DFT-LDA predicts that Al3GaP2As2 (space group Fmm2) has an average volume per atom of 21.1 Å³/atom.
GGA-PBE gives NbMn (space group Cmmm) an average volume per atom of 14.6 Å³/atom.
Measurements on TlPbI3 (Cmcm) find a volume of 40.81 Å³/atom (diffraction). GGA-PBE gives TlPbI3 (space group Cmcm) an average volume per atom of 43.6 Å³/atom.
MACE-MPA-0 (machine-learned potential) predicts that BaPbZrNbO6 (space group I4/mmm) has an average volume per atom of 14.6 Å³/atom.
r²SCAN predicts that Al$_2$AsSb (space group Cm) has an average volume per atom of 26.1 Å³/atom.
Stillinger-Weber (force field) gives Hg$_3$STe$_2$ (space group P3m1) an average volume per atom of 30.5 Å³/atom.
MACE-MPA-0 (machine-learned potential) gives Al$_2$AsPO$_8$ (space group I$\bar{4}$) an average volume per atom of 16.9 Å³/atom.
When SrIn2P2 (P63/mmc) is measured, the volume is 25.86 Å³/atom (90 K, diffraction). PET-OMAD-S+D3(BJ) (machine-learned potential) gives SrIn$_2$P$_2$ (space group P6$_3$/mmc) an average volume per atom of 24.7 Å³/atom.
GGA-PBE predicts that MnGaGe (space group P4/nmm) has an average volume per atom of 15.2 Å³/atom.
GGA-PBE predicts that Cd2Ca2AsPCl2 (space group Pmm2) has an average volume per atom of 28.5 Å³/atom.
PET-MAD-S 1.6 (machine-learned potential) predicts that Sc2AlGaN4 (space group Cm) has an average volume per atom of 10.1 Å³/atom.
In experiments on AgAl (R-3m), the volume is 17.18 Å³/atom (diffraction). GGA-PBE predicts that AgAl (space group P$\bar{6}$m2) has an average volume per atom of 16.9 Å³/atom.